DFT results

* CuAgP in F-43m: HSE06 average DOS within approximately ±0.4 eV of the Fermi level 0.362 states/eV per atom, maximum phonon frequency at Γ (simulation cell) 273.1 cm⁻¹, formation energy referenced to the Fm-3m phases of Cu2P and Ag2P 77.10 meV/atom
* Pt4Pd6LiCu in I4/mmm: LDA average DOS within approximately ±0.4 eV of the Fermi level 1.309 states/eV per atom
* B2 cobalt aluminide in Pm-3m: r2SCAN+rVV10 average DOS within approximately ±0.4 eV of the Fermi level 0.429 states/eV per atom
* TaVIr10 in C2/m: LDA average DOS within approximately ±0.4 eV of the Fermi level 0.722 states/eV per atom
* FeIr5 in Cmmm, +2.4% uniaxial strain along [100], other dimensions held: PBEsol average DOS within approximately ±0.4 eV of the Fermi level 1.089 states/eV per atom, maximum phonon frequency at Γ (simulation cell) 212.8 cm⁻¹, maximum spin magnetic moment on a single atom 2.349 μ_B, strain energy E_s 12.12 meV/atom, σ (uniaxial, tension positive) 11.53 GPa
* Zr6Ga2FeN3 in C2/m: r2SCAN average DOS within approximately ±0.4 eV of the Fermi level 0.382 states/eV per atom, spin polarization near the Fermi level 11.14 %, maximum spin magnetic moment on a single atom 2.805 μ_B
* TaNbCSe2 in C2/m: LDA average DOS within approximately ±0.4 eV of the Fermi level 0.232 states/eV per atom
* Zr3Ti6CN2 in C2/m, +2.4% biaxial strain in the (001) plane: TM average DOS within approximately ±0.4 eV of the Fermi level 0.727 states/eV per atom, strain energy E_s 14.51 meV/atom, mean in-plane stress σ_∥ (positive = tensile) 6.368 GPa
* Y3ZnHgIn in I4/mmm: r2SCAN average DOS within approximately ±0.4 eV of the Fermi level 0.685 states/eV per atom, maximum phonon frequency at Γ (simulation cell) 173.4 cm⁻¹, formation energy referenced to the P4/mmm phases of Y3Zn2In and Y3Hg2In 9.801 meV/atom
* NbRu2In in Fm-3m: LDA average DOS within approximately ±0.4 eV of the Fermi level 0.234 states/eV per atom
* TaNbW8Mo2 in P-1: PBEsol average DOS within approximately ±0.4 eV of the Fermi level 0.419 states/eV per atom, isotropic shear modulus μ (Hill approximation) 136.9 GPa, modulus of elasticity (Hill average) 355.4 GPa, maximum phonon frequency at Γ (simulation cell) 264.5 cm⁻¹, formation energy referenced to the C2/m phases of NbW4Mo and TaW4Mo 0.061 meV/atom, ν (Hill average) 0.298
* MoC in P21/m: LDA (VWN) average DOS within approximately ±0.4 eV of the Fermi level 0.478 states/eV per atom
* Zr2As2TeSe in Imm2: r2SCAN average DOS within approximately ±0.4 eV of the Fermi level 0.201 states/eV per atom
* CuAg2Sn in C2/m: PBEsol average DOS within approximately ±0.4 eV of the Fermi level 0.305 states/eV per atom, maximum phonon frequency at Γ (simulation cell) 182.8 cm⁻¹
* Hf2NbRh6Zn3 in Immm, -2.25% uniaxial strain along [010]: HSE06 average DOS within approximately ±0.4 eV of the Fermi level 0.307 states/eV per atom, strain energy E_s 3.093 meV/atom, σ (uniaxial, tension positive) -3.219 GPa
* W2Mo2GeSi7 in P4mm: optB86b-vdW average DOS within approximately ±0.4 eV of the Fermi level 0.136 states/eV per atom
* cobalt disilicide in Cmce: PBEsol average DOS within approximately ±0.4 eV of the Fermi level 0.307 states/eV per atom
* NbIr3 in R-3m: PBEsol average DOS within approximately ±0.4 eV of the Fermi level 0.434 states/eV per atom, isotropic shear modulus μ (Hill approximation) 227.7 GPa, modulus of elasticity (Hill average) 561.0 GPa, maximum phonon frequency at Γ (simulation cell) 223.4 cm⁻¹, ν (Hill average) 0.232, longitudinal wave speed c_L in a polycrystal 5.861 km s⁻¹
* TaNb2Al9 in Fmmm: OFR2 average DOS within approximately ±0.4 eV of the Fermi level 0.164 states/eV per atom
* VCr in Pm-3m: LDA average DOS within approximately ±0.4 eV of the Fermi level 0.949 states/eV per atom, maximum phonon frequency at Γ (simulation cell) 329.5 cm⁻¹, enthalpy of mixing ΔH_mix with respect to pure Im-3m vanadium and Im-3m chromium -93.40 meV/atom
* Sr4InGa5Si2 in Imm2, on the lattice of Ba4InGa5Si2: r2SCAN+D3(BJ)-ATM average DOS within approximately ±0.4 eV of the Fermi level 0.345 states/eV per atom
* Co4Ni3Pt3Cu2 in I4/mmm: LDA average DOS within approximately ±0.4 eV of the Fermi level 1.092 states/eV per atom, spin polarization near the Fermi level -51.79 %, maximum spin magnetic moment on a single atom 1.705 μ_B
* ScPtNiZn in F222: r2SCAN average DOS within approximately ±0.4 eV of the Fermi level 0.400 states/eV per atom
* hcp rhenium in P6_3/mmc: HSE06 average DOS within approximately ±0.4 eV of the Fermi level 0.644 states/eV per atom
* Mg5CdZn4Sn2 in I4/mmm: r2SCAN average DOS within approximately ±0.4 eV of the Fermi level 0.321 states/eV per atom
* TiMo2Ga9 in Fmmm: BLYP average DOS within approximately ±0.4 eV of the Fermi level 0.420 states/eV per atom
* LuFeO3 in R-3c: PBEsol average DOS within approximately ±0.4 eV of the Fermi level 0.665 states/eV per atom, spin polarization near the Fermi level -54.80 %, maximum spin magnetic moment on a single atom 2.056 μ_B; vs experimental value: LuFeO3 (P63cm): ordered moment 2.84 μB (for Fe, at 6 K, by neutron diffraction, on a bulk sol-gel sample)
* Cr8Al3B in P422: HSE06 average DOS within approximately ±0.4 eV of the Fermi level 0.536 states/eV per atom
* Pt10PbGe in P-1: r2SCAN+rVV10 average DOS within approximately ±0.4 eV of the Fermi level 0.726 states/eV per atom
* Y6LuScO2 in Fm-3m: HSEsol average DOS within approximately ±0.4 eV of the Fermi level 0.954 states/eV per atom, maximum phonon frequency at Γ (simulation cell) 299.8 cm⁻¹, formation energy referenced to the Pm-3m phases of Y3ScO and Y3LuO 2.163 meV/atom
* Y4Hf3ZrSb4 in C2/m: HISS average DOS within approximately ±0.4 eV of the Fermi level 0.717 states/eV per atom
* ZrWSn2Se6S2 in C2/m: r2SCAN+D3(BJ)-ATM average DOS within approximately ±0.4 eV of the Fermi level 0.405 states/eV per atom